Simulation summary

Calculations on K2AcScSe4 (#10) with optB86b-vdW yield an energy of formation of -1.71 eV per atom.
Calculations on Ga2AlB2Sb5 (#8) with MACE-MPA-0 (machine-learned potential) yield an elastic Debye temperature of 251.9 K.
Calculations on PtGeSe (#29) with r2SCAN meta-GGA yield a lowest optical phonon at the zone centre (negative if imaginary) of 100.9 cm⁻¹, a mean lattice thermal conductivity at 300 K of 14.97 W/(m K) and a mean lattice thermal conductivity at 300 K with a single isotope of each element of 15.45 W/(m K).
With r2SCAN meta-GGA, we obtain for Pb5C2Ge3 (#8) a lowest optical phonon at the zone centre (negative if imaginary) of 33.43 cm⁻¹.
With PBEsol+SOC, we obtain for Sr2Fe2OSe2F2 (#139) (pressure: 12 GPa) a density of states within about 0.2 eV of the Fermi level of 0.600 states/eV per atom, a largest spin moment on one atom of 2.970 μB and a largest orbital moment on one atom, in size of 0.033 μB.
Calculations on Bi2SeO6 (Ccce) with GW (G0W0 from HSE06) yield a calculated smallest direct gap of 3.969 eV.
Calculations on Cs2CaMgP2 (#115) with r2SCAN+D3(BJ) yield a calculated smallest direct gap of 1.928 eV.
Calculations on Rb2CaThO4 (#10) (+3.6% biaxial strain parallel to (010)) with HISS yield a calculated smallest direct gap of 5.120 eV.
Calculations on LaLi4Ag2 (#139) with SCAN (remark: doubtful: it includes the strain energy of another functional's geometry) yield an energy of formation of -0.08 eV per atom.
With HISS, we obtain for La3Y3InGa2Ge3 (#5) a volume of 26.2 Å³ per atom.
Calculations on CoGeN2 (P63/mmc) with N12 yield a volume of 9.9 Å³ per atom.
With r2SCAN meta-GGA, we obtain for MgVPd2 (P4/mmm) a calculated band gap of 0.00 eV.
With DFT (PBEsol), we obtain for TaRh2 (#63) (-2.4% biaxial strain parallel to (010)) (remark: without LO-TO splitting) a top optical phonon of 244 cm⁻¹.
Calculations on ScAgSSe (#8) with optPBE-vdW yield a lowest optical phonon at the zone centre (negative if imaginary) of 49.17 cm⁻¹.
With r2SCAN meta-GGA, we obtain for Rb2LiSbCl6 (Fm-3m) (on the lattice of Rb2LiAlCl6) a calculated smallest direct gap of 3.762 eV.
Calculations on lithium azide (LiN3) (#166) with DFT-LDA yield a volume of 10.1 Å³ per atom.
Calculations on SmLa2O4Br (#123) with HISS yield a net moment of 0.62 μB per atom.
With HSE06 hybrid DFT, we obtain for RbBaP (#194) a calculated band gap of 1.36 eV.
With HSE06 hybrid DFT, we obtain for LaAgOSe (#129) (ε_[001] = -2%, uniaxial) a lowest optical phonon at the zone centre (negative if imaginary) of 46.87 cm⁻¹.
With RPA@r2SCAN, we obtain for InSe (I4/mmm) an energy of formation of -0.57 eV per atom. When InSe (R3m) is measured, the formation enthalpy is -118 kJ/mol (at 298 K).
Calculations on Ti2NbIn (#225) with HSE06 hybrid DFT yield a calculated band gap of 0.00 eV.
With r2SCAN+rVV10, we obtain for ordered Cd0.2Zn0.8Te (#156) (under biaxial strain of +2% in the (0001) plane, other dimensions fixed) an energy relative to the unstrained cell of 8.090 meV/atom and a mean in-plane stress, positive in tension of 2.108 GPa.
With r2SCAN+D3(BJ), we obtain for wurtzite indium antimonide (remark: doubtful: the gap is so narrow that the bands may be crossed or inverted) a calculated smallest direct gap of 0.143 eV. Experiment gives InSb (sphalerite, F-43m) a band gap of 0.18 eV (at Γ).
With DFT (PBEsol), we obtain for RbYS2 (#166) a lattice constant a of 4.015 Å, a lattice constant c of 22.67 Å, a density of 3.753 g/cm³ and a mean distance to the nearest neighbour of 2.875 Å. In the lab, it shows a = 4.044, c = 22.827 Å (302 K, diffraction).
Calculations on Ti3TaIn2 (#123) with HSE06 hybrid DFT yield a bulk modulus of 121 GPa.
Calculations on quartz (silica) (#154) (+6.75% [1-100]/[0001] shear strain) with DFT (PBEsol) yield a lowest optical phonon at the zone centre (negative if imaginary) of 108.7 cm⁻¹.
With PET-OMAD-S (machine-learned potential), we obtain for CsTlHgS2 (#13) a volume of 34.3 Å³ per atom.
With r2SCAN meta-GGA, we obtain for Ag3Cl2At (Imm2) a density of 5.605 g/cm³, a mean distance to the nearest neighbour of 2.650 Å, a lattice constant a of 4.607 Å, a lattice constant b of 13.68 Å, a lattice constant c of 5.685 Å and a mean distance from the Ag site to its first shell of neighbours of 2.609 Å.
With DFT (PBEsol), we obtain for ZnNiP (#216) a bulk modulus of 139 GPa.
Calculations on AgScZr2 (#25) with DFT (PBEsol) yield a transverse speed of sound in a polycrystal of 2.361 km/s and an elastic Debye temperature of 286.0 K.
With PBEsol+D3(BJ), we obtain for chalcopyrite zinc germanium arsenide a volume of 22.1 Å³ per atom. In experiments on it, the volume is 22.40 Å³/atom (diffraction).
Calculations on BaSrBiF (#129) (at the lattice parameters of BaCaBiF) with SCAN+rVV10 yield a calculated smallest direct gap of 0.840 eV.